First-principles data

With hybrid DFT (HSE06), we obtain for AlVO<sub>4</sub> (aluminium vanadate) (space group Cmcm) a volume of 10.8 Å³ per atom.

With vdW-DF3-opt2, we obtain for Sc<sub>2</sub>SiZn<sub>3</sub> (space group Fmmm) a volume of 16.5 Å³ per atom.

Calculations on Ba<sub>3</sub>O<sub>9</sub>Ta<sub>2</sub>Ti (space group P-3m1) with SG4 yield a volume of 13.2 Å³ per atom.

Calculations on Ge8Se2TeS5 (space group Cm) with DFT-PBEsol yield a volume of 21.4 Å³ per atom.

With PET-OMat-S (machine-learned potential), we obtain for DyNiSb<sub>2</sub> (space group P4/nmm) a volume of 22.2 Å³ per atom.

Calculations on AsC<sub>2</sub>Hf<sub>4</sub>Se (space group P-6m2) with PET-OMAD-S (machine-learned potential) yield a volume of 15.4 Å³ per atom.

With MACE-MPA-0 (machine-learned potential), we obtain for CuIn<sub>4</sub>Pt<sub>2</sub> (space group R-3m) a volume of 21.6 Å³ per atom.

With BEEF-vdW, we obtain for S<sub>5</sub>Sb<sub>2</sub>Sc<sub>2</sub>Se (space group Pm) a volume of 25.6 Å³ per atom.

With r²SCAN-L, we obtain for Ca<sub>2</sub>CsH<sub>6</sub>Rb (space group Fm-3m) a volume of 18.6 Å³ per atom.

With DFT-PBEsol, we obtain for Lu<sub>2</sub>NbO<sub>8</sub>V (space group I-4m2) a volume of 13.3 Å³ per atom.

Calculations on CrHfN<sub>3</sub>Ta (space group C2/m) with HISS (remark: doubtful) yield a volume of 10.5 Å³ per atom.

With rev-vdW-DF2, we obtain for PS<sub>12</sub>Sb<sub>7</sub> (space group Pm) a volume of 23.8 Å³ per atom.

With DFT-PBEsol, we obtain for Co<sub>8</sub>Fe<sub>4</sub>Ga<sub>3</sub>In (space group Pm-3m) a volume of 11.5 Å³ per atom.

With r²SCAN+SOC, we obtain for PdPtRhTi (space group P-1) a volume of 14.5 Å³ per atom.

Calculations on Ni3Sn-type InNi<sub>3</sub> with DFT (r2SCAN) yield a volume of 12.7 Å³ per atom.

Calculations on Ag<sub>5</sub>BaZn<sub>2</sub> (space group Immm) with PET-OMat-S (machine-learned potential) yield a volume of 21.9 Å³ per atom.

Calculations on WSnS4 (space group P1) with rVV10 yield a volume of 21.8 Å³ per atom.

Calculations on FeHf<sub>2</sub>PdSb<sub>2</sub> (space group I-42d) with hybrid DFT (HSE06) yield a volume of 19.5 Å³ per atom.

Calculations on GeInLa<sub>2</sub> (space group Amm2) with DFT (r2SCAN) yield a volume of 30.0 Å³ per atom.

Measurements on CaCuIn2 (Cmcm) find a volume of 22.09 Å³/atom (diffraction). Calculations on CaCuIn<sub>2</sub> (space group Cmcm) with DFT (LDA) yield a volume of 20.7 Å³ per atom.

Calculations on C<sub>3</sub>NbTaTi<sub>2</sub> (space group R3m) with DFT-PBEsol yield a volume of 11.7 Å³ per atom.

Calculations on NbFeP (space group Pnma) with MACE-MPA-0 (machine-learned potential) yield a volume of 12.8 Å³ per atom.

With DFT-PBEsol, we obtain for AlY<sub>4</sub>Zn (space group P4/mmm) a volume of 25.5 Å³ per atom.

With DFT (r2SCAN), we obtain for CuGeSr (space group I4<sub>1</sub>md) a volume of 22.9 Å³ per atom.